Calculations on CoNi2Ir (Pmm2) with r2SCAN yield an average volume per atom of 12 Å³/atom.
With r2SCAN+rVV10, we obtain for monoclinic ZnPdBr6 (No. 12) an average volume per atom of 31 Å³/atom.
With r2SCAN, we obtain for tetragonal Ca2Pd3Ge4Si (No. 115) an average volume per atom of 19 Å³/atom.
In the lab, NdNi2Sn2 (I4/mmm) shows a volume of 19.69 Å³/atom (diffraction). With r2SCAN, we obtain for tetragonal NdNi2Sn2 (No. 139) an average volume per atom of 20 Å³/atom.
Calculations on tetragonal LaAg2Al2 (No. 129) with r2SCAN yield an average volume per atom of 21 Å³/atom.
With r2SCAN, we obtain for monoclinic K2PmTbO4 (No. 10) an average volume per atom of 17 Å³/atom.
Calculations on tetragonal Rb2Mg2HF5 (No. 123) with r2SCAN yield an average volume per atom of 13 Å³/atom.
Calculations on monoclinic Sr3USc2As6 (No. 12) with r2SCAN+rVV10 yield an average volume per atom of 26 Å³/atom.
Calculations on monoclinic K3SnSe3 (No. 14) with r2SCAN+rVV10 yield an average volume per atom of 33 Å³/atom.
With r2SCAN, we obtain for triclinic K4ZrO4 (No. 2) an average volume per atom of 20 Å³/atom.
Calculations on triclinic C16H13FO3S (No. 2) with r2SCAN+rVV10 yield an average volume per atom of 10 Å³/atom.
When Na2Ca2(CO3)3 (Amm2) is measured, the volume is 12.26 Å³/atom (293 K, diffraction). Calculations on Na2Ca2(CO3)3 (Amm2) with r2SCAN yield an average volume per atom of 12 Å³/atom.
With r2SCAN, we obtain for monoclinic NbMo4 (No. 12) an average volume per atom of 16 Å³/atom.
Calculations on triclinic RbCo(SeO4)2 (No. 2) with r2SCAN+U yield an average volume per atom of 15 Å³/atom.
Calculations on NaCrSnSe4 (Pm) with r2SCAN+rVV10 yield an average volume per atom of 25 Å³/atom.
With r2SCAN+rVV10, we obtain for C8H20CdI4N2 (P2/c) an average volume per atom of 13 Å³/atom.
With r2SCAN+rVV10, we obtain for Ba8SbP3Br4 (R-3m) an average volume per atom of 38 Å³/atom.
Calculations on monoclinic AuSc4TeSe2 (No. 10) with r2SCAN yield an average volume per atom of 22 Å³/atom.
With r2SCAN, we obtain for hexagonal Ca2Co12Si7 (No. 174) an average volume per atom of 12 Å³/atom.
Calculations on Na4P2Se6 (Cmce) with r2SCAN+rVV10 yield an average volume per atom of 26 Å³/atom.
Calculations on monoclinic Y5Os2O12 (No. 12) with r2SCAN yield an average volume per atom of 13 Å³/atom.
With r2SCAN+rVV10, we obtain for C10H13NO2S (P-1) an average volume per atom of 9 Å³/atom.
Calculations on hexagonal HfV4S8 (No. 194) with r2SCAN yield an average volume per atom of 18 Å³/atom.
With r2SCAN, we obtain for monoclinic Li4ZnSe3 (No. 9) an average volume per atom of 20 Å³/atom.
With r2SCAN+rVV10, we obtain for monoclinic Li2CaGeBr6 (No. 15) an average volume per atom of 29 Å³/atom.
Calculations on tetragonal Mg2In8Sn (No. 123) with r2SCAN yield an average volume per atom of 26 Å³/atom.
With r2SCAN+U, we obtain for LiNiCoF6 (P42nm) an average volume per atom of 11 Å³/atom.
With r2SCAN, we obtain for ScNi6Si4 (P-6m2) an average volume per atom of 12 Å³/atom.
With r2SCAN, we obtain for Ba6Lu2Mo3O18 (R-3m) an average volume per atom of 14 Å³/atom.
With r2SCAN, we obtain for triclinic Ag3ZnIn (No. 2) an average volume per atom of 18 Å³/atom.
With r2SCAN, we obtain for monoclinic Fe3Ni6Ir (No. 11) an average volume per atom of 11 Å³/atom.
Calculations on orthorhombic ordered CsI0.8Cl0.2 (No. 71) with r2SCAN+rVV10 yield an average volume per atom of 53 Å³/atom.